Compound & Space group & Case & Method & Remark & Volume [Å³ per atom] & experimental value \\
\hline
Cu$_{4}$PtCo$_{3}$ & P2/m & - & DFT-PBEsol & - & 11.6 & - \\
Cu$_{6}$ZrY$_{2}$ & P6/mmm & - & PET-OMat-S (machine-learned potential) & - & 17.3 & - \\
Mn$_{6}$SiGeC$_{2}$ & I$\bar{4}$2m & - & SevenNet-l3i5 (machine-learned potential) & - & 11.0 & - \\
NiRu$_{2}$Ti & P4/mmm & - & DFT (r2SCAN) & - & 13.2 & - \\
Nb5Ag2 & I4/mmm & -1.2% biaxial strain in the (110) plane & PET-OMat-S (machine-learned potential) & - & 18.0 & - \\
HfTa2Mn3 & I4/mmm & I4/mmm order with 56% unlike pairs & DFT-PBEsol & - & 14.3 & - \\
AgPt$_{3}$ & Pmm2 & - & DFT-PBEsol & - & 15.4 & AgPt3 (Pm-3m): volume = 14.83 Å³/atom (diffraction) \\
cobalt(II) telluride & P4/nmm & - & r2SCAN+rVV10 & - & 20.8 & - \\
Ta$_{4}$Ge$_{3}$P & R$\bar{3}$m & - & optPBE-vdW & - & 17.9 & - \\
Ni$_{6}$Co$_{2}$FeMn & P2$_{1}$/m & - & DFT-PBEsol & - & 10.7 & - \\
Bi$_{3}$Ga$_{3}$Au$_{4}$ & P3m1 & ε$_{biax}$ = +0.5% in the (0001) plane & hybrid DFT (HSE06) & - & 23.6 & - \\
Hg3Zn5S6Se2 & P3m1 & -1.6% biaxial strain in the (0001) plane & DFT-PBEsol & - & 21.7 & - \\
Mo$_{2}$HfSi$_{2}$C$_{5}$ & P3m1 & - & PET-OMAD-S (machine-learned potential) & - & 12.4 & - \\
NiMn$_{6}$As$_{2}$ & P$\bar{6}$2m & - & HISS & doubtful & 17.7 & - \\
Ni$_{10}$RhCo & I4/mmm & - & DFT-PBEsol & - & 10.7 & - \\
Fe$_{4}$BaO$_{7}$ & P6$_{3}$/m & - & DFT (r2SCAN) & not the ground state & 13.5 & volume = 13.27 Å³/atom (diffraction) \\
Ni2AgSn & Ama2 & at 2 GPa & SevenNet-l3i5 (machine-learned potential) & - & 14.8 & - \\
CePtSi & I41md & at 3 GPa & DFT-PBEsol & - & 19.7 & - \\
Li$_{2}$GeBr$_{4}$ & I4/mmm & - & r2SCAN+rVV10 & - & 28.7 & - \\
GaSrSiH & P3m1 & ε$_{biax}$ = +2.4% in the (10$\bar{1}$0) plane & SOGGA & - & 18.5 & unstrained GaSrSiH (P3m1): volume = 19.00 Å³/atom (diffraction) \\
RbNa5As2 & Immm & -1% biaxial strain in the (010) plane & DFT (r2SCAN) & - & 31.3 & - \\
RhAgGeS$_{4}$ & Imma & - & WC & - & 18.5 & - \\
CoTa$_{2}$ & I4/mcm & uniaxial strain ∥ [001]: -0.8% & DFT (r2SCAN) & - & 15.3 & unstrained CoTa2 (I4/mcm): volume = 15.49 Å³/atom (diffraction) \\
tungsten disulfide & P$\bar{6}$m2 & at 1 GPa & rev-vdW-DF2 & - & 18.1 & WS2 (R3m) at ambient pressure: volume = 17.74 Å³/atom (diffraction) \\
MgPbZn4Te6 & P3m1 & - & DFT (LDA) & - & 31.0 & - \\
BiAlPd$_{6}$ & Amm2 & - & DFT-PBEsol & - & 15.5 & - \\
Al3GaSe6 & Cm & -1.5% biaxial strain in the (001) plane & DFT-PBEsol & - & 26.7 & - \\
GeSnS$_{2}$Se$_{2}$ & Cm & - & HSE06+D3(BJ) & - & 21.7 & - \\
CuInSe & R$\bar{3}$m & - & DFT-PBEsol & - & 23.5 & CuInSe (F-43m): volume = 16.16 Å³/atom (diffraction) \\
TaTiVO$_{6}$ & P4$_{2}$nm & - & SOGGA & - & 10.6 & - \\
Zn$_{3}$STe$_{2}$ & P3m1 & - & MACE-MPA-0 (machine-learned potential) & - & 26.6 & - \\
LiSeAsTe & Cm & - & DFT (r2SCAN) & - & 24.5 & - \\